Simulation summary

Within HSE06+D3, monoclinic MgSnI4 (space group C2/m) is found to have a calculated energy band gap of 2.5 eV.
Within r²SCAN+rVV10, orthorhombic Hf2N2Te (space group Immm) is found to have a ΔE_f of -1.7 eV/atom.
Within PET-MAD, on structures that it relaxed and DFT didn't, the orthorhombic LaIrZn (210) surface (space group Pnma) (remark: on (210), nearest to Ir and La) is found to have a CH4 dissociation final-state energy E_FS (adjacent fragments, ML potential energies and geometries) of 0.10 eV.
Within r2SCAN meta-GGA, LaB4 (space group P4/mbm) is found to have a ΔE_f of -0.6 eV/atom.
Within r2SCAN meta-GGA, orthorhombic SrB4O7 (space group Pmn21) is found to have an electronic part of the relative permittivity at the r²SCAN level of 3.03.
rhombohedral Ti3As2S6 (space group R-3m) was studied in r²SCAN+rVV10, where its E_compound − E_competing phases equals 7 meV atom⁻¹.
beta-ErH2 was studied in r2SCAN meta-GGA, where its volume equals 11 Å³/atom. In experiments on ErH2 (Fm-3m), the volume is 11.20 Å³/atom (diffraction).
CN|Ge1Si1|H at +1% strain with 25×10¹² electrons per cm² was studied in r2SCAN meta-GGA, where its electric-field-induced change in E_g equals 38 meV.
the monoclinic Ac2CoRu3B4 (11-1) surface (space group C2) (spin-paired calculation) was studied in r2SCAN meta-GGA, where its E_surf equals 1.3 J m⁻².
Within our DFT code (PBE), Ir on Re(0001) at +1.5% strain and 180 °C is found to have a d-band center of -2.17 eV, a lowest exchange energy E_ex with the second layer of 0.30 eV, an adsorption energy per adsorbed CO of -1.79 eV, a M-CO stretch of top-site CO of 475 cm^-1 and a ν(C–O) of atop CO of 2029 cm^-1.
Within r²SCAN+rVV10, cubic ZrTeS (space group P213) is found to have a ρ_calc of 5.47 g/cm^3, an E_compound − E_competing phases of 85 meV atom⁻¹ and a cohesive energy of 5.20 eV/atom.
Within RPBE, hexagonal BaBeSi (space group P63/mmc) (compare: mixture) is found to have a V_0 (RPBE) of 24.91 Å³/atom and a ΔE_f (RPBE) of -0.149 eV/atom.
HfO2: polar orthorhombic HfO2 with 2 La and 2 H added, and 2 Hf and 1 O removed, in charge state −2, structure ce5ac7 was studied in our DFT code (PBEsol), where its E_rel (start = 0) equals -0.96 eV.
Within our DFT code (r²SCAN), a sample of GaAs grown at 600 °C (anion share 0.5) with 10^15.5 Be and 10^18.2 N dopant atoms per cubic centimeter (remark: in holes, at the solubility limit) is found to have a log₁₀(doping limit/cm⁻³) of 12.18.
rhombohedral YOF (space group R-3m) was studied in r²SCAN+rVV10, where its ΔE_f equals -4.1 eV/atom. When YOF (R-3m) is measured, the formation enthalpy is -1235 kJ/mol (powder, 298 K, oxide melt drop solution calorimetry).
Within r2SCAN meta-GGA, trigonal In2Zr4N3 (space group P-3m1) is found to have a ΔE_f of -1.4 eV/atom.
Si: the Si(001) surface with 3 Ge added, structure 57448b was studied in our DFT code (PBEsol), where its E_rel (start = 0) equals -0.51 eV.
orthorhombic K2SrBr3Cl (space group Pnnm) was studied in HSE06 hybrid DFT, where its calculated energy band gap equals 5.6 eV.
Within GW (G₀W₀@r²SCAN), orthorhombic Li6Sr3Ta2O11 (space group Pmma) is found to have a calculated energy band gap of 6.7 eV.
Within r2SCAN meta-GGA, CaLaS2F (space group P4/nmm) is found to have a ΔE_f of -3.0 eV/atom.
Within PBEsol with the dimer method, Si knocked out of SiC at −1% strain is found to have an energy barrier to the displaced atom's return of 1.17 eV.
monoclinic ZrTiSe4 (space group P2/m) was studied in optB86b-vdW, where its ΔE_f equals -1.2 eV/atom.
Within RPBE, the orthorhombic ThAgAu2 (001) surface (space group Pmmn) is found to have a C adsorption energy (RPBE) of 2.72 eV, a ΔE_ads(CO) at the RPBE level of -0.82 eV and a difference in adsorption energy (C minus CO) calculated with the RPBE functional of 3.54 eV.
The (0001) surface of Hf9Pb4C6 (space group R-3m) was studied in r²SCAN+rVV10, where its work function equals 4.7 eV.
Within r2SCAN meta-GGA, interstitial hydrogen in tetragonal SmCu4Al8 (space group I4/mmm) (remark: 4f moments left out) is found to have an interstitial hydrogen binding energy of -0.71 eV, a volume change on inserting one H atom of 2.3 Å^3 and a total magnetic moment of the cell with one extra H atom relative to the pristine cell of 0.00 μ_B.
Within r2SCAN meta-GGA, the orthorhombic HfIrSi (101) surface (space group Pnma) is found to have a work function of 3.9 eV.
Within r²SCAN+rVV10, hexagonal Tl3BO3 (space group P63/m) is found to have a ΔE_f of -1.5 eV/atom.
Au(100)|MgO|NiO|MnO at +2% strain was studied in VASP (PBE+U), where its WF equals 3.61 eV, its E_ord equals 31.5 meV and its ideal work of separation equals 0.426 J m⁻².
tetragonal Pt2CuZn (space group P4/mmm) was studied in r2SCAN meta-GGA, where its ρ_calc equals 15.61 g/cm^3, its E_compound − E_competing phases equals 2 meV atom⁻¹, its cohesive energy equals 4.60 eV/atom and its N(E_F) equals 0.35 per eV per atom.
the tetragonal AcPtSn (112) surface (space group I41md) was studied in r²SCAN+rVV10, where its E_surf equals 1.0 J m⁻².
PbAlF5 (space group P2/c) was studied in r2SCAN meta-GGA, where its ρ_calc equals 6.20 g/cm^3, its E_compound − E_competing phases equals 25 meV atom⁻¹ and its cohesive energy equals 4.85 eV/atom.
Within DFT (PBEsol), tetragonal BaTiN2 (space group P4/nmm) is found to have a mean surface energy of the equilibrium morphology of 0.74 J m⁻², an area fraction of the dominant facet family in the Wulff shape of 57 %, a flatness of the equilibrium crystal shape of 2.58, an elongation of the Wulff shape of 1, a sphericity Ψ of the equilibrium particle shape of 0.77 and a 5 nm particle formation energy of -1.301 eV/atom.